First-principles data

| formula | space group | system | functional | result | measured |
|---|---|---|---|---|---|
| orthorhombic Sr2Au9Zn3 | C222, #21 | (0 1 0) slab | r2SCAN+rVV10 | surface energy 1.0 J/m² | - |
| orthorhombic GaOF | Pmn21, #31 | - | TASK | theoretical band gap 4.3 eV | - |
| tetragonal CuCoBr4 | I-4, #82 | - | r²SCAN | G-modulus 6 GPa; Young's modulus (Y) 15 GPa | - |
| La2ThB2N4 | Immm | - | r²SCAN | calculated density 7.79 g/cm3; signed distance to the hull of all other phases (positive above) -4 meV per atom; cohesive energy 6.57 eV per atom; DOS at the Fermi level 0.18 per eV per atom | - |
| CaSn2O5 | Cmcm | - | r²SCAN | magnetic moment 0.0 Bohr magnetons per atom | - |
| tetragonal Al2GeS | I-42d, #122 | temperature: 600, carriers: holes, doping: 19 | AMSET, without screening, in r2SCAN with spin-orbit coupling | p-type carrier mobility at 600 K computed with AMSET 17 cm²/Vs; p-type Seebeck coefficient S (10¹⁹ cm⁻³, 600 K, AMSET) 529 μV/K; AMSET power factor S²σ at optimal hole doping at 600 K 34.7 μW/(cm K²) | - |
| hexagonal Re2C | P63/mmc, #194 | (20-23) slab | r²SCAN | surface energy 4.0 J/m² | - |
| monoclinic strontium orthogermanate | P21/c, #14 | - | r2SCAN, of the electrons alone, at long wavelengths | birefringence Δn 0.034; real part of the refractive index 1.795 | - |
| monoclinic Cu2Al2Te3S | C2, #5 | - | AMSET without the carriers' screening of phonons (r2SCAN's bands fitted to HSE06's, with spin-orbit coupling) | p-type carrier mobility at 600 K computed with AMSET 39 cm²/Vs; AMSET power factor S²σ at optimal hole doping at 600 K 16.5 μW/(cm K²); p-type Seebeck coefficient S (10¹⁹ cm⁻³, 600 K, AMSET) 378 μV/K; figure of merit zT at 600 K and optimal hole doping, using an assumed value of κl 0.57; hole drift mobility along the second-best axis at T = 600 K from AMSET 32 cm²/Vs; inverse hole lifetime due to polar phonons in the impurity-free crystal at 600 K 61.0 per ps | - |
| tetragonal CaTi2Rh3 | P4/mmm, #123 | - | r²SCAN | volume 17 Å³/atom | - |
| orthorhombic MnPd3O6 | Cmmm, #65 | - | r2SCAN+U | phonon mean free path at 50% cumulative lattice thermal conductivity at 300 K (BTE, r2SCAN+U) 104.1 nm; relative weight of four-phonon processes in the scattering of heat-conducting phonons at 300 K (r2SCAN+U Boltzmann transport) 5.8 % | - |
| GdV6Sn6 | P6/mmm | - | r²SCAN | maximum on-site magnetic moment 7.17 μB; volume magnetization μ0M 0.23 T; abs(P(EF)) 15 %; energy of the lowest non-ferromagnetic order relative to the ferromagnetic state -56 meV per magnetic atom | saturation moment per atom 0.5385 μB (MgFe6Ge6-type hexagonal, single crystal, in a saturating field, 2 K, isothermal magnetisation) |